Within PBEsol+SOC, AlCo2Ta [Fm-3m] (biaxial ε_∥ = +0.5%, (001) plane) is found to have a density of states N(E) averaged over approximately E_F ± 0.2 eV of 0.472 states/eV per atom, a maximum local spin moment of 0.965 μ_B and a maximum absolute local orbital moment of 0.055 μ_B. In the lab, unstrained AlCo2Ta (Fm-3m) shows an ordered moment of 0.75 μB (for Co).
ScKSiSe2S2 [P21] was studied in DFT (r2SCAN) (remark: doubtful), where its m_e* equals 1.55 m0.
Within BEEF-vdW, InGeTe2 [Fd-3m] is found to have a calculated energy gap of 0.0 eV.
Within DFT (PBEsol), AuFe2Zr3 [P4/mmm] is found to have a density of states N(E) averaged over approximately E_F ± 0.2 eV of 0.826 states/eV per atom, a modulus of rigidity (Hill average) of 47.94 GPa, an E_Hill of 130.7 GPa, a C11 of 245.6 GPa, a C12 of 89.11 GPa and a C13 of 131.7 GPa.
Within DFT (r2SCAN), Sn2PN3 [P21] is found to have a mean distance d_avg of the 3 nearest atoms from the Sn site of 2.253 angstrom.
Zr15Ti [Pm-3m] was studied in PET-OMat-S (machine-learned potential) (remark: without LO-TO splitting), where its ω_max(Γ) equals 172 cm⁻¹.
Within DFT (PBEsol), Ag7Cu3 [C2/m] is found to have a wavenumber of the lowest-lying optical phonon at the Brillouin zone centre (negative if imaginary) of 50.24 cm⁻¹.
rhombohedral antimony(III) telluride [R-3m] was studied in PET-OMat-S+D3(BJ) (machine-learned potential), where its mean atomic volume equals 32 A^3/atom. As measured, Sb2Te3 (R-3m) has a volume of 31.97 Å³/atom (302 K, diffraction).